First-principles data

* LuCuSi (P6$_{3}$/mmc), (11$\bar{2}$0) face, d$_{slab}$ = 8.1 Å: DFT-r2SCAN average nearest-neighbor distance 2.482 angstrom, film thickness t from the outermost nuclear positions 6.162 angstrom, shortest nearest-neighbor distance 2.300 angstrom
* NaLa$_{2}$TaO$_{6}$ (R3), neutral vacancy on the La sublattice (site 1 of 2), 30-atom supercell: B3PW91 (remark: doubtful: the cell, or its vacuum, may be too small for this result) calculated maximum gap around the Fermi energy 2.905 eV, calculated E$_{gap}$ (HOMO-LUMO) 2.650 eV, highest spin magnetic moment among all atomic sites 0.874 μB
* Hg$_{2}$Zn$_{2}$S$_{3}$Se (Cm), (010) face, d$_{slab}$ = 10.0 Å: DFT-HSE06 average nearest-neighbor distance 2.378 angstrom, film thickness t from the outermost nuclear positions 8.555 angstrom, shortest nearest-neighbor distance 2.260 angstrom
* CaZnSi (P63/mmc): optB86b-vdW average DOS within approximately ±0.2 eV of the Fermi level 0.255 states/eV per atom
* Ga$_{2}$AlSb$_{3}$ (Pmm2), In-for-Ga substitution (site 2 of 3), 1-in-8 replacement: DFT-r2SCAN lattice parameter a 4.377 angstrom, cell length b 13.12 angstrom, c 6.172 angstrom, average distance from the impurity site to the 4 nearest atoms 2.793 angstrom, ΔV/V (per-atom volumes) 1.727 %
* SrFe$_{2}$NAs (Cmcm), (100) face, d$_{slab}$ = 5.8 Å: DFT-HSE06 calculated VBM–CBM gap 0.00 eV
* VWB2 (Amm2): DFT-r2SCAN lattice parameter a 3.029 angstrom, cell length b 3.109 angstrom, c 8.230 angstrom, theoretical density 10.99 g/cm^3, average nearest-neighbor distance 2.052 angstrom, average distance between B and its 2 nearest neighbours 1.826 angstrom
* Nb$_{5}$AlSn$_{2}$ (I4/mcm), (101) face, d$_{slab}$ = 4.6 Å: DFT-PBEsol average DOS within approximately ±0.2 eV of the Fermi level 0.798 states/eV per atom
* In$_{5}$Al$_{2}$N$_{2}$P$_{5}$ (Imm2), neutral antisite In on the Al sublattice (next to 4 P), 28-atom cell, μ$_{i}$ = μ$_{i}$(pure element): PET-OMat-S (machine-learned potential) E$_{f}$ 0.95 eV
* Pd2Sb (Cc), Bi substituting for Sb (9-fold site), 1 in 12: DFT-PBEsol average DOS within approximately ±0.4 eV of the Fermi level 0.292 states/eV per atom
* Na$_{2}$CrO$_{4}$ (I$\bar{4}$2m): DFT-HSE06 volume 17.7 Å³ per atom [experimental value: Na2CrO4 (Cmcm): volume = 13.84 Å³/atom (diffraction)]
* Ba6Sr8Ni (R-3), (0001) surface, 13.9 Å film: BEEF-vdW (remark: doubtful: it includes the strain energy of another functional's geometry) E$_{surf}$ 0.33 J/m2
* Cu$_{4}$P$_{4}$As$_{7}$N (P1): PET-MAD-S 1.6 (machine-learned potential) speed of sound (shear waves, polycrystal) 2.599 km s⁻¹, Debye characteristic temperature from elastic data 327.6 K
* AuCu2Zn (Pmm2), (110) surface, 8.7 Å film: vdW-DF-C09 (remark: doubtful) average DOS within approximately ±0.2 eV of the Fermi level 0.309 states/eV per atom
* Ni$_{3}$PtCu$_{12}$ (Im$\bar{3}$m): EAM (force field) speed of sound (shear waves, polycrystal) 2.497 km s⁻¹, Debye characteristic temperature from elastic data 367.1 K
* Cr2Ir (Fd-3m), Cu substituting for Cr, 1 in 16: DFT-r2SCAN lattice parameter a 6.634 angstrom, average distance from the impurity site to the 6 nearest atoms 2.378 angstrom, ΔV/V (per-atom volumes) 0.161 %
* CaCoPdGe2 (I-4m2), (100) surface, 4.1 Å film: DFT-r2SCAN (remark: doubtful: it includes the strain energy of another functional's geometry) E$_{surf}$ 1.25 J/m2
* Ag$_{2}$Pd$_{4}$Al (P1): EAM (force field) speed of sound (shear waves, polycrystal) 1.959 km s⁻¹, Debye characteristic temperature from elastic data 263.8 K
* HgSe (P4$_{2}$/mnm), Cu-for-Hg substitution, 1-in-16 replacement: DFT-r2SCAN lattice parameter a 7.461 angstrom, c 4.363 angstrom, average distance from the impurity site to the 4 nearest atoms 2.417 angstrom, ΔV/V (per-atom volumes) -2.583 %
* InBiO$_{4}$ (Cmmm): MACE-MPA-0 (machine-learned potential) Voigt–Reuss–Hill shear modulus 55.51 GPa, VRH Young's modulus 145.2 GPa, Voigt-Reuss-Hill Poisson ratio ν$_{VRH}$ 0.308, polycrystalline longitudinal elastic wave velocity v$_{l}$ 5.117 km s⁻¹, speed of sound (shear waves, polycrystal) 2.696 km s⁻¹, Debye characteristic temperature from elastic data 371.9 K
* RhPt2Zn3 (P4/mmm), (101) surface, 11.4 Å film: DFT-PBEsol E$_{surf}$ 2.09 J/m2
* Ti$_{3}$W$_{3}$Al$_{2}$ (R32), (10$\bar{1}$0) face, d$_{slab}$ = 6.1 Å: HSEsol calculated VBM–CBM gap 0.00 eV
* Zn3CdTa2N6 (C2): vdW-DF-C09 conduction-band effective mass 0.45 m_0
* BeP$_{2}$ (C2/c), Rh-for-P substitution (site 1 of 5), 1-in-16 replacement: DD-RSH-CAM calculated maximum gap around the Fermi energy 1.574 eV, calculated E$_{gap}$ (HOMO-LUMO) 1.574 eV